Calculated properties

[isotropic Eliashberg theory in PBEsol] tetragonal ZnNb4Zr3 in P4/mmm: superconducting Tc within the isotropic approximation to Eliashberg theory = 8.7 K
[DFT-r2SCAN] rhombohedral TiMg3N3F in R3m, temperature: 300: r2SCAN BTE 4ph share of heat-carrying phonon scattering at room temperature = 7 %, Λ at κ_cum/κL = 0.5 (r2SCAN phonon BTE, 300 K) = 31.9 nm
[DFT-PBE] Hf2RuPtAs2 in P-4m2: mass per unit volume = 11.50 g cm⁻³, E_hull (compound itself excluded from the hull) = 73 meV atom⁻¹, cohesive energy = 5.97 eV atom⁻¹, DOS at the Fermi level = 0.04 per eV per atom
[DFT-r2SCAN] orthorhombic MgLa2O4 in Cmce: enthalpy of formation = -3.44 eV atom⁻¹
[r2SCAN+rVV10] orthorhombic GaNH2F2 in Cmc21: magnetic moment = 0.00 Bohr magnetons per atom
[DFT-r2SCAN] Na3NbO4 in I-43m: electronic contribution to the dielectric constant = 3.00, lowest optic-mode frequency ω_opt,min = -65 cm^-1, highest optical phonon frequency for q → 0 including the nonanalytic term = 802 cm^-1
[DFT-HSE06] thortveitite-type Mg2As2O7: computed bandgap energy = 5.58 eV
[DFT-r2SCAN] cubic Be in Pm-3n: computed bandgap energy = 0.00 eV; vs experiment: Be (P63/mmc): band gap = 0 eV (a metal, no gap)
[DFT-r2SCAN] tetragonal Ta2N3 in P-4m2: transparency bandwidth above the lowest plasmon energy = 0.20 eV, width of the spectral range with hyperbolic behavior = 0.71 eV, C* value in CIELAB colour space = 4, perceptual lightness L* = 63, a* = -1, colour coordinate b* = -4
[linear response in PBEsol] Zr2CN in R-3m: electron-phonon coupling constant λ = 0.45
[a learned potential, Reuss's bound at 300 K, on a structure that the potential relaxed and DFT didn't] rhombohedral Mo3Te2Br2 in R3: Reuss bulk modulus at room temperature from a machine-learning interatomic potential = 35.4 GPa
[DFT-r2SCAN] TiSnO4 in I-4m2: atomic volume = 12.6 Å3/atom
[DFT-r2SCAN] tetragonal CdPd5Te2 in I4/mmm, no spin: atomic volume = 20.6 Å3/atom
[DFT-HSE06] CrVO4-type GaPO4 in Cmcm: atomic volume = 10.4 Å3/atom; vs experiment: GaPO4 (P3121): volume = 12.60 Å³/atom (173 K, diffraction)
[DFT-HSE06] tetragonal AlCuBr4 in P-42c: computed bandgap energy = 3.99 eV; vs experiment: optical gap = 4.39 eV (powder, diffuse reflectance onset)
[DFT-r2SCAN] cubic MoSi in Pm-3m: transparency bandwidth above the lowest plasmon energy = 0.00 eV, width of the spectral range with hyperbolic behavior = 0.00 eV, C* value in CIELAB colour space = 16, perceptual lightness L* = 92, a* = -4, colour coordinate b* = 15